{"compound": "Hg2CdZnSe4", "space_group": "I-42m", "method": "r²SCAN+rVV10", "bulk modulus [GPa]": 57}
{"compound": "quadruple perovskite SrCu3Fe4O12", "space_group": "Im-3", "method": "r²SCAN", "energy of formation [eV per atom]": -1.44}
{"compound": "TaMoO4", "space_group": "I41md", "method": "HSE06", "largest atomic moment [μB]": 1.61, "magnetisation [T]": 0.00, "lead of parallel spins over the best other order [meV per magnetic atom]": -36}
{"compound": "BiGaO3", "space_group": "P4mm", "system": "non-spin-polarized", "method": "r²SCAN", "density [g/cm³]": 8.47, "cohesive energy [eV/atom]": 4.40}
{"compound": "HfIBr2", "space_group": "C2/m", "method": "HSEsol", "calculated least direct gap [eV]": 1.33, "density [g/cm³]": 5.86, "energy above competing phases [meV/atom]": 28}
{"compound": "LuCo2PH", "space_group": "Cmcm", "method": "r²SCAN", "calculated band gap [eV]": 0.00}
{"compound": "Zr5GeSb3", "space_group": "P63/mcm", "method": "r²SCAN", "calculated band gap [eV]": 0.00}
{"compound": "NaLaO2 (sodium lanthanum oxide)", "space_group": "I41/amd", "system": "start: r²SCAN", "method": "G₀W₀@r²SCAN", "least direct gap by G0W0 from r2SCAN [eV]": 5.19, "excess of the least direct gap over the band gap by G0W0 from r2SCAN [eV]": 0.00}
{"compound": "CsTe2O6", "space_group": "R-3m", "method": "HSE06", "calculated band gap [eV]": 1.52, "measured": "band gap = 1.36 eV (powder, diffuse reflectance)"}
{"compound": "Na2TlAg3S3", "space_group": "P21/m", "method": "HSE06", "calculated band gap [eV]": 1.97}
{"compound": "La10Te9", "space_group": "R-3m", "method": "r²SCAN+rVV10", "density [g/cm³]": 6.41, "cohesive energy [eV/atom]": 5.12}
{"compound": "Sc3B5C", "space_group": "P-62m", "system": "compare: elements", "method": "LDA", "volume in LDA [Å³ per atom]": 9.20, "formation energy in LDA [eV per atom]": -0.901}
{"compound": "CsBa2F5", "space_group": "Imm2", "method": "r²SCAN", "net moment [μB per atom]": 0.00}
{"compound": "cubic cesium antimonide", "method": "derived from diffusion Monte Carlo on cohesion (with LDA's fixed nodes, against r²SCAN+rVV10)", "lowering of the cohesive energy by diffusion Monte Carlo [eV per atom]": 0.13}
{"compound": "LaAuO", "space_group": "P4/nmm", "method": "PBE", "energy of formation [eV per atom]": -2.22}
{"compound": "Ag2Se (silver selenide)", "space_group": "Pnma", "method": "HSE06", "calculated least direct gap [eV]": 0.37, "measured": "Ag2Se (P212121): band gap = 0.07 eV (approximate)"}
{"compound": "TlBSe3", "space_group": "Cc", "method": "r²SCAN+rVV10", "volume [Å³ per atom]": 24.0, "measured": "volume = 24.00 Å³/atom (diffraction)"}
{"compound": "KNbF3", "space_group": "Pm-3m", "method": "r²SCAN", "largest atomic moment [μB]": 1.51, "magnetisation [T]": 0.00, "lead of parallel spins over the best other order [meV per magnetic atom]": -99}
{"compound": "YCo2B2", "space_group": "Fddd", "method": "PBE", "net moment [μB per atom]": 0.00}
{"compound": "NbNiB", "space_group": "Cmcm", "method": "r²SCAN", "volume [Å³ per atom]": 11.1, "measured": "volume = 11.41 Å³/atom (diffraction)"}
{"compound": "Y3C2Cl", "space_group": "P-3m1", "method": "r²SCAN", "net moment [μB per atom]": 0.00}
{"compound": "lanarkite-type dilead molybdate", "method": "r²SCAN", "bulk modulus [GPa]": 35}
{"compound": "lepidocrocite (FeO2H)", "space_group": "Cmcm", "method": "r²SCAN+U", "calculated least direct gap [eV]": 2.55}
{"compound": "Ni(OH)2 (nickel hydroxide)", "space_group": "R-3m", "method": "r²SCAN+rVV10", "density [g/cm³]": 3.99, "energy above competing phases [meV/atom]": 17, "cohesive energy [eV/atom]": 4.17, "measured": "Ni(OH)2 (β, P-3m1): density = 3.97 g/cm³"}